A neutral Na-on-S antisite in Na2SO3 [P-3] (36-atom cell, from the pure elements) was studied in DFT (LDA) (remark: doubtful: it includes the strain energy of another functional's geometry), where its defect formation energy equals 6.55 eV. A 2D slab of molybdenum rhenium sulfide (MoReS4) [C2/m, #12] (number of layers: 1) was studied in DFT (LDA), where its density of states within about 0.2 eV of the Fermi level equals 0.359 states/eV per atom. A (0 0 1) slab of lanthanum oxide (LaO3) [Cmcm, #63] (8.3 Å thick film) was studied in DFT-PBEsol, where its ionization potential equals 4.28 eV. Within HISS, a (11-20) slab of YZnAsO [R-3m, #166] (7.8 Å thick film) is found to have a theoretical smallest direct gap of 2.096 eV. Measurements on bulk YZnAsO (P4/nmm) find a band gap of 1.9 eV (optical). The (110) surface of KNaPdSe2 [Cmc21] (14.3 Å film) was studied in hybrid DFT (HSE06) (remark: doubtful: it includes the strain energy of another functional's geometry), where its surface energy equals 0.85 J/m². Within rVV10, a sheet of GeC [P2/m] (1 layer) is found to have a work function of 4.40 eV. Within PET-OMAD-S (machine-learned potential), a neutral Cu-on-Sc antisite in ScNi4Cu [F-43m] (24-atom cell, from the pure elements) is found to have a defect formation energy of 3.14 eV. Within rVV10, Sb2SSeTe [Cm, #8] is found to have a volume of 29.4 Å³ per atom. Within GW (G0W0@r²SCAN), PbFCl-type PbFI is found to have a theoretical smallest direct gap of 2.943 eV. VTe2 [R3m] was studied in r²SCAN+D3(BJ)+SOC, where its density of states within about 0.2 eV of the Fermi level equals 0.230 states/eV per atom, its largest spin moment on one atom equals 1.259 μB and its largest orbital moment on one atom, in size equals 0.010 μB. Within SCAN, Ta6PdPt intermetallic [Pm-3, #200] is found to have an energy of formation of -0.40 eV per atom. As substituting for S (site 3 of 3) in Pb2SSe [Cm] (11.1% As) was studied in hybrid DFT (HSE06), where its theoretical widest gap near the Fermi level equals 0.624 eV and its theoretical gap between filled and empty levels equals 0.000 eV. Measurements on undoped PbS0.5Se0.5 (alloy, Fm-3m) find a band gap of 0.33 eV (300 K). A neutral Pt vacancy (site 2 of 2) in Fe2Pt3 [Fdd2] (30-atom cell) was studied in r²SCAN+rVV10, where its density of states within about 0.4 eV of the Fermi level equals 0.642 states/eV per atom, its spin polarisation near the Fermi level equals -50.25 %, its net spin moment of the cell equals 45.91 μB and its largest spin moment on one atom equals 3.429 μB. Within DFT-PBEsol, a (110) slab of potassium nickel oxide (K2NiO2) (thickness t ≈ 11 Å) is found to have a largest spin moment on one atom of 1.219 μB. The point defect V_Sn× in tin antimonide (SnSb11) [P3m1, #156] (calculated in a cell of 48 atoms) was studied in DFT-PBEsol, where its density of states within about 0.4 eV of the Fermi level equals 0.383 states/eV per atom. Within DFT-PBEsol, a (1 1 0) slab of LaAgZn2 intermetallic [Fm-3m, #225] (7.2 Å thick film) is found to have a theoretical band gap of 0.00 eV. Within DFT (r2SCAN), a (11-20) slab of InAl2PSb2 [P3m1, #156] (8.5 Å thick film) is found to have an ionization potential of 5.15 eV. Within vdW-DF3-opt1, SrAu3Ge [C2/m] (remark: doubtful: the average over energy may be far from the value at the Fermi level itself, and can even change the other way) is found to have a density of states within about 0.4 eV of the Fermi level of 0.376 states/eV per atom. Within DFT (r2SCAN), TaIr3 [R-3m] is found to have a density of states within about 0.4 eV of the Fermi level of 0.364 states/eV per atom. A (11-20) slab of Nb4InB2P [P-6m2, #187] (4.9 Å thick film) was studied in hybrid DFT (HSE06), where its work function equals 4.04 eV. In6AlGaPtO8 [F-43m, #216] was studied in hybrid DFT (HSE06), where its theoretical band gap equals 1.77 eV. Within PET-OMAD-S (machine-learned potential), Mg2HfGa5 intermetallic [I4/mmm, #139] is found to have a volume of 17.2 Å³ per atom. The point defect Bi_In in InSiTe3 [P-31m, #162] (1 in every 6 substituted) was studied in mBEEF (remark: doubtful: it includes the strain energy of another functional's geometry), where its substitution energy equals 0.31 eV. A 2D slab of chromium manganese telluride (CrMn3Te8) [R-3m, #166] (number of layers: 1) was studied in hybrid DFT (HSE06) (remark: doubtful: it includes the strain energy of another functional's geometry), where its energy of formation equals -0.33 eV per atom. The point defect Pt_i× in platinum gallium phosphide (Pt5GaP) [P4/mmm, #123] (relative to the pure elements, supercell of 28 atoms) was studied in r²SCAN+SOC (remark: doubtful: it includes the strain energy of another functional's geometry), where its defect formation energy equals 3.00 eV. Within hybrid DFT (HSE06), a (0 0 1) slab of V11Ir intermetallic [Immm, #71] (6.2 Å thick film) is found to have a density of states within about 0.2 eV of the Fermi level of 0.946 states/eV per atom. Within DFT-PBEsol, the point defect Pd_Ta in Heusler TaCo2Al (1 in every 8 substituted) is found to have a lattice constant a of 5.868 Å, a mean distance from the doped site to its 8 nearest neighbours of 2.621 Å and a change in volume per atom of -1.050 %. Within DFT (r2SCAN), double perovskite barium holmium tantalate is found to have a net moment of 0.40 μB per atom. Within HSE12, the point defect Fe_Ti× in titanium iron rhodium boride (Ti2FeRh5B2) [P4/mbm, #127] (calculated in a cell of 40 atoms) is found to have a density of states within about 0.4 eV of the Fermi level of 0.152 states/eV per atom, a spin polarisation near the Fermi level of 20.70 %, a net spin moment of the cell of 23.5 μB and a largest spin moment on one atom of 3.749 μB. Within hybrid DFT (HSE06), a (010) slab of tungsten boride (W4B3) (~8 Å thick, outermost W replaced by Mo) is found to have a theoretical band gap of 0.00 eV. HfCo2BGe [I4mm, #107] was studied in HISS, where its volume equals 11.8 Å³ per atom. The point defect V_Rb× (site 1 of 2) in rubidium lanthanum chloride (Rb3LaCl6) [R-3, #148] (calculated in a cell of 30 atoms) was studied in hybrid DFT (HSE06), where its theoretical widest gap near the Fermi level equals 6.276 eV, its theoretical gap between filled and empty levels equals 0.146 eV, its net spin moment of the cell equals 1 μB and its largest spin moment on one atom equals 0.120 μB.